{"compound": "Al4PAs3", "space_group": "R3m, no. 160", "method": "PBEsol", "lowest optical phonon at the zone centre (negative if imaginary) [cm⁻¹]": 58.88, "mean lattice thermal conductivity at 300 K [W/(m K)]": 46.56, "lattice thermal conductivity across the c axis at 300 K [W/(m K)]": 52.37, "mean lattice thermal conductivity at 300 K with a single isotope of each element [W/(m K)]": 46.56}
{"compound": "2H-aluminum phosphide", "method": "PET-OMat-S (machine-learned potential)", "volume [Å³ per atom]": 21}
{"compound": "K2CdCl4", "space_group": "I4/mmm, no. 139", "method": "PET-OMat-S (machine-learned potential)", "bulk modulus [GPa]": 20}
{"compound": "lithium zinc phosphide", "space_group": "F-43m, no. 216", "method": "PBEsol", "remark": "without LO-TO splitting", "highest zone-center phonon [cm⁻¹]": 379, "measured": "highest zone-centre phonon = 363 cm⁻¹ (Raman scattering)"}
{"compound": "rock-salt cesium chloride", "space_group": "Fm-3m, no. 225", "method": "HSE06@PBE", "calculated band gap [eV]": 6.3, "measured": "CsCl (Pm-3m): band gap = 8.1 eV"}
{"compound": "scandium dihydride", "space_group": "Fm-3m, no. 225", "system": "keeping the LuH2 lattice", "method": "rSCAN", "density of states within about 0.2 eV of the Fermi level [states/eV per atom]": 0.257, "mean Fermi velocity [10⁵ m/s]": 5.346}
{"compound": "AlB2-type magnesium diboride", "space_group": "P6/mmm, no. 191", "method": "PET-OMAD-S (machine-learned potential)", "elastic constant C44 [GPa]": 67.90, "Poisson's ratio (Hill average)": 0.185, "longitudinal speed of sound in a polycrystal [km/s]": 10.84, "transverse speed of sound in a polycrystal [km/s]": 6.740, "elastic Debye temperature [K]": 1045, "measured": "Poisson's ratio = 0.183 (ceramic, resonant ultrasound spectroscopy), Debye temperature = 965 K (polycrystal, calorimetric)"}
{"compound": "CuPt-ordered In2PAs", "space_group": "R3m, no. 160", "method": "LAK", "remark": "doubtful: it includes the strain energy of another functional's geometry", "formation energy [eV per atom]": -0.4}
{"compound": "Ti2ScN", "space_group": "P6_3/mmc, no. 194", "method": "PBEsol", "bulk modulus [GPa]": 122}
{"compound": "InAlPAs", "space_group": "P3m1, no. 156", "system": "(0001) in-plane biaxial strain of +0.75%", "method": "PBEsol", "lattice constant a [Å]": 4.106, "lattice constant c [Å]": 6.666, "density [g/cm³]": 4.225, "mean distance to the nearest neighbour [Å]": 2.441, "shortest distance from Al to its first shell of neighbours [Å]": 2.369, "longest distance from Al to its first shell of neighbours [Å]": 2.494}
{"compound": "NiRhAl2", "space_group": "P4/mmm, no. 123", "method": "PBE", "formation energy [eV per atom]": -0.8}
{"compound": "defect chalcopyrite HgGa2S4", "space_group": "I-4", "method": "PBEsol", "density [g/cm³]": 5.005, "mean distance to the nearest neighbour [Å]": 2.322, "lattice constant a [Å]": 5.511, "lattice constant c [Å]": 10.23, "mean distance from the Hg site to its 4 nearest neighbours [Å]": 2.539, "measured": "density = 5 g/cm³ (defect chalcopyrite), a = 5.507, c = 10.23 Å (tetragonal)"}
{"compound": "AlB2-type vanadium diboride", "method": "LDA", "density of states within about 0.2 eV of the Fermi level [states/eV per atom]": 0.384, "mean Fermi velocity [10⁵ m/s]": 5.162}
{"compound": "LaMo2B2", "space_group": "I4/mmm, no. 139", "method": "PET-OMat-S (machine-learned potential)", "remark": "without LO-TO splitting", "highest zone-center phonon [cm⁻¹]": 469}
{"compound": "Rb2O6IBr", "space_group": "R3m, no. 160", "method": "LDA", "electron effective mass [electron masses]": 0.52}
{"compound": "CuAl3", "space_group": "I4/mmm", "method": "r2SCAN", "density of states within about 0.2 eV of the Fermi level [states/eV per atom]": 0.324, "mean Fermi velocity [10⁵ m/s]": 13.11, "Drude plasma energy (mean over directions) [eV]": 10.58, "Drude plasma energy (in the basal plane) [eV]": 10.77, "Drude plasma energy (along c) [eV]": 10.19, "resistivity times mean free path, ρλ (mean over directions) [10⁻¹⁶ Ω m²]": 6.183}
{"compound": "MgZnSe2", "space_group": "P3m1, no. 156", "system": "(0001) in-plane biaxial strain of -1.5%", "method": "revTPSS", "electron effective mass [electron masses]": 0.15}
{"compound": "germanium", "method": "PBEsol", "volume [Å³ per atom]": 23, "measured": "volume = 22.63 Å³/atom (diffraction)"}
{"compound": "delafossite CuGaO2", "space_group": "R-3m", "system": "at 20 GPa", "method": "PBEsol", "volume [Å³ per atom]": 10, "measured": "CuGaO2 (R-3m) at ambient pressure: volume = 11.32 Å³/atom (diffraction)"}
{"compound": "Ti3Pt", "space_group": "Pm-3n, no. 223", "method": "LDA", "density of states within about 0.2 eV of the Fermi level [states/eV per atom]": 1.193}
{"compound": "rock-salt silver bromide", "space_group": "Fm-3m, no. 225", "system": "at p = 6 GPa", "method": "PBEsol", "volume [Å³ per atom]": 21, "measured": "AgBr (Fm-3m) at ambient pressure: volume = 24.07 Å³/atom (diffraction)"}
{"compound": "VZrTiN3", "space_group": "I4mm", "method": "PBEsol", "density of states within about 0.2 eV of the Fermi level [states/eV per atom]": 0.548, "shear modulus (Hill average) [GPa]": 157.1, "Young's modulus (Hill average) [GPa]": 396.9, "elastic constant C11 [GPa]": 511.9, "elastic constant C12 [GPa]": 234.1, "elastic constant C13 [GPa]": 128.7}
{"compound": "antifluorite lithium selenide", "method": "PBEsol", "lowest optical phonon at the zone centre (negative if imaginary) [cm⁻¹]": 285.3, "mean lattice thermal conductivity at 300 K [W/(m K)]": 10.75, "mean lattice thermal conductivity at 300 K with a single isotope of each element [W/(m K)]": 11.74}
{"compound": "cubic tantalum carbide", "method": "PBEsol", "density [g/cm³]": 14.64, "mean distance to the nearest neighbour [Å]": 2.220, "lattice constant a [Å]": 4.440, "mean distance from Ta to its 6 nearest neighbours [Å]": 2.220, "measured": "density = 14.53 g/cm³ (rock-salt (B1), X-ray diffraction), a = 4.453 Å (B1 (NaCl type))"}
{"compound": "Mo3Ag", "space_group": "Pm-3m", "method": "PET-OMat-S (machine-learned potential)", "lowest optical phonon at the zone centre (negative if imaginary) [cm⁻¹]": 127.3}
{"compound": "cuprite (copper(I) oxide)", "system": "at p = 4 GPa", "method": "TPSS", "electron effective mass [electron masses]": 0.94, "measured": "Cu2O (cuprite, Pn-3m) at ambient pressure: electron mass = 0.99 m_e (polaron mass, before polaron correction)"}
{"compound": "delafossite silver indium oxide", "space_group": "R-3m, no. 166", "system": "(0001) in-plane biaxial strain of +3%", "method": "HSE06@PBE", "calculated band gap [eV]": 1.5, "measured": "unstrained AgInO2 (α, delafossite, R-3m): band gap = 1.92 eV"}
{"compound": "Mg4Ag3Au", "space_group": "Im-3m, no. 229", "method": "PBEsol", "volume [Å³ per atom]": 18}
{"compound": "TaWC", "space_group": "P3m1, no. 156", "method": "PBEsol", "volume [Å³ per atom]": 13}
{"compound": "zinc-blende copper iodide", "method": "PBEsol", "electron effective mass [electron masses]": 0.14, "measured": "electron mass = 0.3 m_e (quoted handbook value)"}
{"compound": "lithium molybdate", "space_group": "Fd-3m, no. 227", "method": "AM05", "lowest optical phonon at the zone centre (negative if imaginary) [cm⁻¹]": 119.1}
{"compound": "ZnSiN2", "space_group": "R3m", "system": "+1.5% biaxial strain in the (11-20) plane", "method": "PBEsol", "shear modulus (Hill average) [GPa]": 92.04, "Young's modulus (Hill average) [GPa]": 233.0, "energy relative to the unstrained cell [meV/atom]": 4.835, "mean in-plane stress, positive in tension [GPa]": 5.423, "Poisson's ratio (Hill average)": 0.266}